Task: estimate the RPA@r²SCAN result for KHSe (space group I4mm).
Answer: energy of formation -0.8 eV per atom
When KHSe (R-3m) is measured, the formation enthalpy is -35.9 kcal/mol (298 K).

Q: What does r2SCAN give for MgCd$_2$ZnSe$_4$ (space group R3m)?
A: The energy of formation is -0.9 eV per atom.

Q: What does PBEsol give for Rb$_2$NbSeBr$_3$Cl$_2$ (space group Fmm2)?
A: The energy of formation is -1.5 eV per atom.

Q: What does r2SCAN give for NiAuSn$_4$ (space group P4/mmm)?
A: The energy of formation is -0.1 eV per atom.

Q: What does optB88-vdW give for Heusler MgNi$_2$Sb?
A: The energy of formation is -0.2 eV per atom.

Q: What does HSE06 give for HfZrCSe (space group R3m)?
A: The energy of formation is -1.4 eV per atom.

Q: What does optB86b-vdW give for Ca$_2$Au$_3$Ga (space group Pmm2) (remark: doubtful: it includes the strain energy of another functional's geometry)?
A: The energy of formation is -0.7 eV per atom.

Q: What does PET-OMat-S (machine-learned potential) give for TiRhAu (space group C2/c)?
A: The energy of formation is -0.5 eV per atom.

Task: estimate the r²SCAN+SOC result for RbLiHgF$_6$ (space group P312).
Answer: energy of formation -1.9 eV per atom

Q: What does WC give for ZrTaW2Ge2 (space group P4mm) (remark: doubtful: it includes the strain energy of another functional's geometry)?
A: The energy of formation is -0.2 eV per atom.

Task: estimate the PBEsol result for YCu (space group P6$_3$/mmc).
Answer: energy of formation -0.1 eV per atom
As measured, YCu (Pm-3m) has a formation enthalpy of -39 kJ/mol.

Q: What does PBEsol give for Au$_2$HgSiS$_3$Te (space group Cm) (remark: doubtful: it relaxed to a cell whose proportions differ from the given one's by over 8%)?
A: The energy of formation is -0.2 eV per atom.